CsKNa2Se2 (space group P4mm, tetragonal) was studied in GGA-PBEsol, where its static dielectric constant equals 10.0.
Within r²SCAN, Rb2CaCl2I2 (space group I4/mmm, tetragonal) (external pressure of 1.5 GPa) is found to have a static dielectric constant of 6.1.
Within GGA-PBEsol, BaLa2SnO6 (space group R3, rhombohedral) (uniaxial strain ε = +1.5% along [0001]) is found to have a static dielectric constant of 19.3.
NaAl2S3I (space group Cm) was studied in GGA-PBEsol, where its static dielectric constant equals 7.2.
Within GGA-PBEsol, BaInSb (space group Cmc2_1, orthorhombic) (remark: doubtful) is found to have a static dielectric constant of 19.5.
Ba3SnS4 (space group Pmm2, orthorhombic) was studied in GGA-PBEsol (remark: doubtful), where its static dielectric constant equals 33.4.
NaAlPo2 (space group I4/mcm) was studied in r²SCAN+D3(BJ)-ATM (remark: doubtful), where its static dielectric constant equals 17.0.
Within r²SCAN, Sr4SbBr5 (space group C2/m, monoclinic) is found to have a static dielectric constant of 7.1.
Within r²SCAN, Ca6AlGa3As8 (space group P1) (remark: doubtful) is found to have a static dielectric constant of 19.7.
ZnS (space group P63mc) was studied in GGA-PBEsol, where its static dielectric constant equals 9.0. In the lab, ZnS (ZnS type) shows a static permittivity of 8.3.
Within PBEsol+U+D3(BJ), Mg2BiSbO6 (space group R-3, rhombohedral) is found to have a static dielectric constant of 18.9.
Ba2GeSe4 (space group Ama2, orthorhombic) (biaxially strained by -2.4% in the (001) plane, cell otherwise fixed) was studied in GGA-PBEsol, where its static dielectric constant equals 11.9.
CdZn3SeTe3 (space group Amm2) (+0.5% biaxial strain in the (010) plane) was studied in GGA-PBEsol (remark: doubtful), where its static dielectric constant equals 11.7.
Within r²SCAN, RbK2TlBr4 (space group P2/m, monoclinic) ((001) in-plane biaxial strain of +1.2%) is found to have a static dielectric constant of 7.8.
NaCl-type strontia ((001) in-plane biaxial strain of -0.8%) was studied in DFT-LDA, where its static dielectric constant equals 17.9. When unstrained SrO (Fm-3m) is measured, the static permittivity is 13.3 (273 K, dielectric measurement at 2 MHz).
Within GGA-PBEsol, KLiZnSe2 (space group I-4m2, tetragonal) is found to have a static dielectric constant of 11.3.
Mg3Hf2TiIr3Ga3 (space group Imm2, orthorhombic) ((001) in-plane biaxial strain of +1.2%) was studied in GGA-PBEsol (remark: doubtful), where its static dielectric constant equals 36.3.
Within r²SCAN, BaSrLaTaO6 (space group R3, rhombohedral) is found to have a static dielectric constant of 33.0.
Within GGA-PBEsol, Na4Br3I (space group I-42m, tetragonal) is found to have a static dielectric constant of 4.1.
Within r²SCAN, Sr4AsBiO (space group I4mm, tetragonal) (cell parameters taken from Sr4PBiO) is found to have a static dielectric constant of 18.6.
BeAg2TiS4 (space group I-42m, tetragonal) was studied in DFT-LDA (remark: doubtful), where its static dielectric constant equals 12.7.
SrCd2C3N6 (space group C2/m, monoclinic) was studied in GGA-PBEsol, where its static dielectric constant equals 10.8.
RaSrO2 (space group R-3m) was studied in r²SCAN+D3(BJ), where its static dielectric constant equals 29.3.
MgIn2GeN4 (space group I-42m) was studied in GGA-PBEsol (remark: doubtful), where its static dielectric constant equals 11.7.